First-principles data

When Sr(OH)₂ (space group P3̄m1) is calculated with DFT-HSE06, the calculated minimum direct band gap is 5.67 eV.
We ran DFT-HSE06 on AgCuI2 (space group P-4m2) and found that its calculated minimum direct band gap is 2.41 eV, its density is 5.51 g/cm3 and its energy relative to competing phases is 9 meV atom⁻¹.
When CuFeSe₂ (space group I4̄2d) is calculated with r2SCAN+rVV10, the calculated minimum direct band gap is 0.63 eV.
When chromatite (CaCrO₄) is calculated with DFT-HSE06, the calculated minimum direct band gap is 3.70 eV.
When Na₃LiTi₂O₆ (space group C2/m) is calculated with DFT-HSE06, the calculated minimum direct band gap is 5.02 eV, the density is 3.58 g/cm3 and the energy relative to competing phases is 11 meV atom⁻¹.
When Hg2ICl (space group I4mm) is calculated with HSE06+D3, the calculated minimum direct band gap is 3.37 eV, the density is 7.56 g/cm3 and the energy relative to competing phases is 13 meV atom⁻¹.
We ran DFT-HSE06 on InTaO₃ (space group R3̄) and found that its calculated minimum direct band gap is 2.22 eV.
We ran r2SCAN+D4 on ZnCl2 (space group Pna21) and found that its calculated minimum direct band gap is 4.70 eV.
When LaPaN₂Se (space group I4mm) is calculated with DFT-HSE06, the calculated minimum direct band gap is 2.53 eV.
When Rb3Au3Sb2 (space group R-3m) is calculated with DFT-HSE06, the calculated minimum direct band gap is 1.70 eV.
We ran DFT-r2SCAN on CaPO₃ (space group C2/m) and found that its calculated minimum direct band gap is 6.07 eV.
When LiSrF₃ (space group Pm3̄m) is calculated with DFT-HSE06, the calculated minimum direct band gap is 9.57 eV.
We ran DFT-HSE06 on CsAlH₄ (space group I4₁/amd) and found that its calculated minimum direct band gap is 5.49 eV.
We ran DFT-HSE06 on tetragonal CuCr₂O₄ (space group I4₁/amd) and found that its calculated minimum direct band gap is 2.23 eV and its density is 5.45 g/cm3. In experiments on CuCr2O4 (I41/amd), the density is 5.4 g/cm³ (tetragonal, 298 K).
We ran DFT-HSE06 on SnGe₃Te₄ (space group R3m) and found that its calculated minimum direct band gap is 0.22 eV.
When In₂GaAsSe₃ (space group P3m1) is calculated with HSE06+D3, the calculated minimum direct band gap is 1.47 eV and the density is 5.80 g/cm3.
When ZnBe2N2 (space group I4/mmm) is calculated with DFT-r2SCAN, the calculated minimum direct band gap is 3.22 eV.
When YAcNb₂O₈ (space group I4̄) is calculated with r2SCAN+rVV10, the calculated minimum direct band gap is 4.49 eV.
When NaInH4 (space group I41/a) is calculated with DFT-HSE06, the calculated minimum direct band gap is 4.55 eV.
We ran DFT-HSE06 on KGeSb (space group P6₃mc) and found that its calculated minimum direct band gap is 0.83 eV.
We ran DFT-HSE06 on KCON (space group R3̄c) and found that its calculated minimum direct band gap is 6.37 eV.
We ran DFT-HSE06 on PbTiO₃ (space group Amm2) and found that its calculated minimum direct band gap is 3.66 eV.
When NaCaBi (space group Pnma) is calculated with HSE06+D3, the calculated minimum direct band gap is 1.09 eV, the density is 5.32 g/cm3 and the energy relative to competing phases is -42 meV atom⁻¹.
When RbIn₂BrCl₂ (space group Immm) is calculated with DFT-HSE06, the calculated minimum direct band gap is 3.02 eV.
When Cs₆OSe₂ (space group P3̄m1) is calculated with HSE06+D3, the calculated minimum direct band gap is 3.23 eV, the density is 5.01 g/cm3 and the energy relative to competing phases is -13 meV atom⁻¹.
When brucite-type Cd(OH)₂ is calculated with DFT-HSE06, the calculated minimum direct band gap is 3.83 eV.
When PbO (space group P4/nmm) is calculated with DFT-HSE06, the calculated minimum direct band gap is 2.82 eV, the calculated energy gap including spin-orbit interaction is 2.54 eV, the density is 8.32 g/cm3 and the energy relative to competing phases is -172 meV atom⁻¹. In experiments on it, the smallest direct gap is 2.84 eV (300 K, optical absorption), the band gap is 1.94 eV (300 K, optical absorption) and the density is 9.43 g/cm³ (tetragonal, phase obtained by shock compression).
We ran HSE06+D3 on PTeI (space group R3m) and found that its calculated minimum direct band gap is 1.26 eV, its density is 5.70 g/cm3 and its energy relative to competing phases is 127 meV atom⁻¹.
We ran HSE06+D3 on NaMgAs (space group Pnma) and found that its calculated minimum direct band gap is 2.13 eV, its density is 3.35 g/cm3 and its energy relative to competing phases is -122 meV atom⁻¹.
We ran r2SCAN+D4 on AtO₃H (space group P2₁2₁2₁) and found that its calculated minimum direct band gap is 3.14 eV.
When Tl₃SeCl (space group Cmcm) is calculated with DFT-HSE06, the calculated minimum direct band gap is 0.96 eV.
When Ba3In2N4 (space group C2/c) is calculated with DFT-HSE06, the calculated minimum direct band gap is 2.04 eV.